crystal; symmetry; system; theory; remark; result; experimental value
tetragonal Ni8AuPtV2; #115; -; vdW-DF-cx; doubtful: it includes the strain energy of another functional's geometry; formation energy per atom -0.13 eV atom⁻¹; -
HfSn2S5Se; Cm; -; rev-vdW-DF2; -; atomic volume 23.4 A^3/atom; -
murchisite (Cr5S6); #163; -; SevenNet-l3i5 (machine-learned potential); not the ground state; atomic volume 16.2 A^3/atom; volume = 16.21 Å³/atom (diffraction)
tetragonal Pb5GaMg4; #123; -; SevenNet-0 (machine-learned potential); without LO-TO splitting; top zone-centre optical mode 148 cm-1; -
rhombohedral OsCdBr6; #148; -; GGA-PBEsol; -; formation energy per atom -0.49 eV atom⁻¹; -
Mg3Y4Ag; P4/mmm; -1.5% biaxial strain in the (110) plane; GGA-PBEsol; -; atomic volume 24.9 A^3/atom; -
rhombohedral As2S2Se; #166; -; r2SCAN+D3(BJ); -; calculated VBM–CBM gap 0.91 eV; As2S2Se (amorphous): optical gap = 1.79 eV (298 K, photon energy where absorption coefficient is about 8 cm-1, optical transmission)
Rb2Cu6SnGe; R3m; -; GGA-PBEsol; -; mean density of states in a window of roughly ±0.2 eV centred on EF 0.305 states/eV per atom; -
tetragonal GaPu; #139; -; LDA; doubtful: it relaxed to a cell whose proportions differ from the given one's by over 8%; "mean density of states in a window of roughly ±0.2 eV centred on EF 1.899 states/eV per atom; spin polarization near the Fermi level 57.70 %; max. atomic spin moment ms 4.576 μB"; -
hexagonal AlCo5; #189; -1% biaxial strain parallel to (0001); LDA; -; atomic volume 10.3 A^3/atom; -
rhombohedral NbV2CrN4; #160; -; GGA-PBEsol; -; net magnetization 0.25 Bohr magnetons per atom; -
tetragonal AuCuK2Cl6; #139; -; HSE; -; "energy at which optical absorption first reaches 10 per micrometre 0.705 eV; refractive index n (λ = 589 nm) 0.964; extinction coefficient κ (λ = 589 nm) 1.795; refractive index n (λ = 193 nm) 1.568; extinction coefficient κ (λ = 193 nm) 0.349"; -
trigonal ordered Ta0.5Nb0.5Co2; #164; P-3m1 ordering, 38% unlike pairs; MACE-MPA-0 (machine-learned potential); -; energy difference ΔE with respect to the P63mc ordered configuration 3.247 meV per atom; -
monoclinic ordered FeSi0.5Ge0.5; #4; -; PET-OMat-S (machine-learned potential); without LO-TO splitting; top zone-centre optical mode 428 cm-1; -
W3ZrS6Te2; Imm2; -; r2SCAN+D3(BJ); -; mean density of states in a window of roughly ±0.4 eV centred on EF 0.372 states/eV per atom; -
MgPtSn; F-43m; -; r²SCAN; -; "lattice parameter along the a axis 6.298 angstrom; D_calc 8.991 g cm⁻³; nearest-neighbor distance averaged over all atoms 2.727 angstrom"; -